Calculated properties

Ge5C (Imm2) by PBE => mass density 5.332 g/cm^3, average nearest-neighbor distance ⟨dNN⟩ 2.187 Å, unit-cell parameter a 3.787 Å, cell parameter along the b axis 11.41 Å, c-axis length 5.405 Å, average C-site bond length (4 nearest neighbors) 2.098 Å
ZrTiCN (R3m) by r²SCAN => mass density 6.100 g/cm^3, average nearest-neighbor distance ⟨dNN⟩ 2.214 Å, unit-cell parameter a 3.170 Å, c-axis length 15.49 Å, average Ti-site bond length (6 nearest neighbors) 2.197 Å
Tl₂PBr (P4/mmm) by PBEsol => mass density 8.640 g/cm^3, average nearest-neighbor distance ⟨dNN⟩ 3.197 Å, unit-cell parameter a 5.397 Å, c-axis length 3.429 Å, average Tl-site bond length (8 nearest neighbors) 3.197 Å
ordered Hf₀.₇₅Ti₀.₂₅O₂ (Cmmm) by LDA => mass density 8.592 g/cm^3, average nearest-neighbor distance ⟨dNN⟩ 1.991 Å
TaK₂Cl₆ (Fm3̄m), +3% uniaxial strain parallel to [110] by r²SCAN => mass density 3.219 g/cm^3, average nearest-neighbor distance ⟨dNN⟩ 2.642 Å, smallest first-neighbour distance of potassium 3.480 Å, distance from K to its farthest first-shell neighbor 3.594 Å, average strain perpendicular to the loading direction -0.840 %; vs measured: unstrained TaK2Cl6 (phase not stated): density 3.017 g/cm³
Ga2AlSb3 (P63mc) by PBE => mass density 4.888 g/cm^3, average nearest-neighbor distance ⟨dNN⟩ 2.691 Å, unit-cell parameter a 4.386 Å, c-axis length 21.69 Å, average Sb-site bond length (4 nearest neighbors) 2.694 Å
Co₃BeO₄ (I4̄2m) by PBEsol (remark: not the ground state; doubtful) => mass density 5.489 g/cm^3, average nearest-neighbor distance ⟨dNN⟩ 1.729 Å, unit-cell parameter a 4.194 Å, c-axis length 8.592 Å, average Co-site bond length (4 nearest neighbors) 1.912 Å
TaBiO₄ (Cmmm) by PBEsol => mass density 8.925 g/cm^3, average nearest-neighbor distance ⟨dNN⟩ 2.037 Å, unit-cell parameter a 7.194 Å, cell parameter along the b axis 7.302 Å, c-axis length 3.216 Å, average Bi-site bond length (6 nearest neighbors) 2.334 Å; vs measured: TaBiO4 (phase not stated): density 9.149 g/cm³ (from XRD lattice parameters)
TiMoS4 (Pm) by PBE+D3(BJ) => mass density 4.346 g/cm^3, average nearest-neighbor distance ⟨dNN⟩ 2.398 Å, unit-cell parameter a 5.634 Å, cell parameter along the b axis 3.200 Å, c-axis length 6.055 Å, β angle of the conventional unit cell 107.8 °
CuHV₂O₆ (R3) by PBEsol => mass density 4.816 g/cm^3, average nearest-neighbor distance ⟨dNN⟩ 1.677 Å, unit-cell parameter a 4.714 Å, c-axis length 14.10 Å, average Cu-site bond length (3 nearest neighbors) 2.004 Å
rock-salt BaO (Fm3̄m) by PBE => mass density 5.887 g/cm^3, average nearest-neighbor distance ⟨dNN⟩ 2.786 Å, unit-cell parameter a 5.572 Å, average Ba-site bond length (6 nearest neighbors) 2.786 Å; vs measured: density 5.992 g/cm³ (cubic, single crystal, 298 K), a = 5.52 Å
SrHCl (P4/nmm) by PBE+D3(BJ) => mass density 3.584 g/cm^3, average nearest-neighbor distance ⟨dNN⟩ 2.667 Å, unit-cell parameter a 4.078 Å, c-axis length 6.912 Å, average Cl-site bond length (8 nearest neighbors) 3.107 Å; vs measured: density 3.52 g/cm³ (PbFCl type), a = 4.105, c = 6.961 Å (diffraction)
Pt₂Co₃Si₁₀ (C2/m) by PBEsol => mass density 6.811 g/cm^3, average nearest-neighbor distance ⟨dNN⟩ 2.302 Å, unit-cell parameter a 6.658 Å, cell parameter along the b axis 3.843 Å, c-axis length 16.32 Å, β angle of the conventional unit cell 97.97 °
InGaN2 (R-3m) by PBEsol => mass density 8.050 g/cm^3, average nearest-neighbor distance ⟨dNN⟩ 2.188 Å, unit-cell parameter a 3.136 Å, c-axis length 15.44 Å, average In-site bond length (6 nearest neighbors) 2.295 Å
Nb₃W (P4/mmm) by PBEsol => mass density 11.34 g/cm^3, average nearest-neighbor distance ⟨dNN⟩ 2.802 Å, unit-cell parameter a 4.575 Å, c-axis length 3.236 Å, average Nb-site bond length (8 nearest neighbors) 2.802 Å
ordered Sn₀.₅Ge₀.₅ (P6₃mc) by PBE => mass density 5.327 g/cm^3, average nearest-neighbor distance ⟨dNN⟩ 2.682 Å, unit-cell parameter a 4.379 Å, c-axis length 7.185 Å, closest interatomic contact involving tin 2.682 Å